Computed values

| Crystal | Symmetry | Case | Method | Result | experimental value |
|---|---|---|---|---|---|
| fcc gold | - | +2% (001) biaxial strain | DFT (PBE) | density of states within about 0.2 eV of the Fermi level 0.283 states/eV per atom; mean Fermi velocity 13.71 10⁵ m/s; Drude plasma energy (mean over directions) 8.783 eV; Drude plasma energy (in the basal plane) 8.792 eV; Drude plasma energy (along c) 8.765 eV; resistivity times mean free path, ρλ (mean over directions) 8.809 10⁻¹⁶ Ω m² | unstrained Au (Fm-3m): plasma energy 8.83 eV (optical constants), plasma energy 9.02 eV (Drude fit to measurements, epsilon infinity taken as 1), plasma energy 9.03 eV (Drude fit by eye to infrared optical constants) |
| K2PdC2 | P-3m1, trigonal | - | AM05 | mean electron effective mass 0.37 m_e | - |